{"formula": "rhombohedral YSc2In2N5", "sg": "R3m", "case": "+0.5% axial strain in the [0001] direction", "xc": "DFT (r2SCAN)", "hole mass (harmonic mean over directions) [m_e]": 0.435, "energy relative to the unstrained cell [meV/atom]": 0.282, "uniaxial stress, positive in tension [GPa]": 1.703}
{"formula": "C6H18Cr2N12", "sg": "R-3", "case": "+1.6% uniaxial strain along [1-100]", "xc": "PBEsol+DMFT", "largest lasting moment of a d shell in the paramagnet [μB]": 3.100, "largest instantaneous moment of a d shell [μB]": 3.255}
{"formula": "orthorhombic CoPd", "sg": "Pmma", "case": "(001) plane strained biaxially by -1.5%", "xc": "DFT-PBEsol", "density of states within about 0.2 eV of the Fermi level [states/eV per atom]": 1.044, "mean Fermi velocity [10⁵ m/s]": 2.815, "spin polarisation near the Fermi level [%]": -74.90, "largest spin moment on one atom [μB]": 1.883, "orbital moment of the most magnetic element [μB]": 0.085, "energy relative to the unstrained cell [meV/atom]": 6.615, "expt.": "unstrained Co0.5Pd0.5 (alloy, Fm-3m): ordered moment = 1.97 μB (for Co, magnetic diffuse neutron scattering)"}
{"formula": "LiZrPdAl", "sg": "P42/mmc", "xc": "DFT (r2SCAN)", "density [g/cm³]": 5.921, "mean distance to the nearest neighbour [Å]": 2.771}
{"formula": "Ba3Tl2O6", "sg": "I4/mmm", "xc": "LAK", "volume [Å³ per atom]": 19.1}
{"formula": "trigonal Pb2Zn2SSe3", "sg": "P3m1", "xc": "mTASK", "mean electron mass [electron masses]": 0.53}
{"formula": "NbV2Sn", "sg": "Ama2", "xc": "DFT-PBEsol", "density of states within about 0.2 eV of the Fermi level [states/eV per atom]": 1.322}
{"formula": "YMgAl4", "sg": "F-43m", "xc": "DFT (LDA)", "remark": "doubtful: it includes the strain energy of another functional's geometry", "energy of formation [eV per atom]": -0.25}